r2SCAN run on Cs4CdNi3F12 (space group R-3m) finished: cell volume per atom = 16.6 Å3/atom; vs experiment: volume 16.70 Å³/atom (diffraction)